Simulation summary

HSE gives Sn substituting for Si (site 2 of 2) in B3Si in Imma (1 in 8) a ΔE_sub of 1.11 eV.

r²SCAN predicts that a neutral Bi-on-As antisite in As2BiY3 in P-3m1 (24 atoms/cell) has an average outward relaxation of the first-neighbor shell around the defect of 0.104 Å and a maximum host-atom displacement of 0.112 Å.

rVV10 gives O8P2W in P-3m1 a CBM effective mass of 0.66 m_e.

PBEsol+D3(BJ) predicts that Rb2SnSrTe4(001) surface in I-42m (11.9 Å thick) has a calculated band gap of 0.94 eV.

GGA-PBEsol gives BiMg2N(11-20) surface in R-3m (4.9 Å thick) an electron work function of 3.83 eV.

r²SCAN predicts that a Br substitutional on O (site 4 of 5) in AsFeHLiO5 in P-1 (on 1 of 20 sublattice sites) (remark: not the ground state) has a cell parameter a of 5.377 Å, a lattice parameter b of 5.598 Å, a lattice parameter c of 7.563 Å and a relative change in volume per atom of 5.689 %.

r²SCAN50 predicts that Ag2BaSSiTe3 in P1 has a calculated widest DOS gap near the Fermi level EF of 3.357 eV and a calculated gap between the highest occupied and lowest unoccupied levels of 3.357 eV.

HSE gives N2ScZr(110) surface in P4/mmm (9.0 Å thick) a DOS near EF (about ±0.2 eV) of 0.142 states/eV per atom.

r²SCAN gives Mo6NbTaTi in P312 a DOS near EF (about ±0.4 eV) of 0.679 states/eV per atom and a mixing energy relative to TiTa2Mo6 and TiNb2Mo6 in the P-31m structure of 0.284 meV/atom.

r²SCAN+rVV10 predicts that a freestanding sheet of PtSe4Sn in C2/m (number of layers: 3) has an average nearest-neighbor distance of 2.553 Å, a geometric thickness (center to center of the outermost atoms) of 14.92 Å and a mean interlayer distance of 5.956 Å.

HSE predicts that a neutral Cd-site vacancy (site 2 of 4) in ordered Mg0.125Cd0.5Hg0.375S in P3m1 (48-site supercell, all Δμ = 0 relative to the elemental phases) (remark: doubtful: it includes the strain energy of another functional's geometry) has a formation energy of 5.04 eV.

HSE12+SOC gives the (100) surface of YBiV2O8 in I-4m2 (7.2 Å film) a calculated band gap of 4.79 eV. Measurements on bulk Bi0.5Y0.5VO4 (alloy, I41/amd) find a band gap of 2.7 eV (diffuse reflectance onset).